Calculated properties

Rb2ReI2Cl4 (space group I4/m, #87) | r2SCAN+rVV10 | formation energy -1.37 eV/atom
Sn5Sb2Te6Se2 (space group P-3m1, #164), gap: HSE06, wavelength: 589, thickness: 500 | r2SCAN+rVV10 with independent particles and HSE06's gap, where absorption reaches 1 per μm | photon energy at which absorption reaches 1 per μm 0.45 eV
Ca2Os3B5 (space group C2) | DFT (PBE) | net magnetic moment 0.00 μB/atom
CsSnAs (space group P63mc) | r2SCAN meta-GGA | computed least direct gap 0.57 eV
Sr2FeO3 (space group Immm) | r2SCAN+U | largest atomic moment 3.36 μB | magnetisation 0.00 T | lead of parallel spins over the best other order -80 meV per magnetic atom; vs lab value: Sr2FeO3 (phase not stated): ordered moment 3.1 μB (for Fe)
Ba4S3Cl2 (space group Cmcm, #63) | r2SCAN meta-GGA | net magnetic moment 0.00 μB/atom
beta-dipotassium ditelluride | r2SCAN+rVV10 | shear modulus 7 GPa | Young's modulus 19 GPa
Lu4O5S (space group C2/m, #12) | r2SCAN meta-GGA | density 9.55 g/cm³ | cohesive energy 7.04 eV/atom
Al3Cr3P2Te6 (space group R-3m, #166) | r2SCAN meta-GGA | net magnetic moment 0.00 μB/atom
CsTlF3 (space group Fm-3m) | r2SCAN meta-GGA | volume 21.9 Å³/atom
K2SeS2 (space group P21, #4) | r2SCAN meta-GGA | net magnetic moment 0.00 μB/atom
KCuTe (space group P63/mmc) | HSE06 under pressure (with r2SCAN+rVV10's cells and pressures) | HSE06 gap's slope with the logarithm of the volume -3.63 eV | least direct HSE06 gap's slope with the logarithm of the volume -3.63 eV
lutetium hafnium tantalum oxide LuHfTaO6 (space group P-6, #174) | r2SCAN meta-GGA | volume 9.8 Å³/atom
thorium orthogermanate (space group P4/nbm, #125) | r2SCAN meta-GGA | volume 12.6 Å³/atom; vs lab value: ThGeO4 (I41/amd): volume 14.24 Å³/atom (diffraction)
lanthanum lutetium scandium oxide LaLuSc2O6 (space group P21/m, #11) | r2SCAN meta-GGA | net magnetic moment 0.00 μB/atom
AgTe (space group Cmcm) | DFT (PBE) | volume 29.3 Å³/atom; vs lab value: AgTe (Pnma): volume 25.74 Å³/atom (diffraction)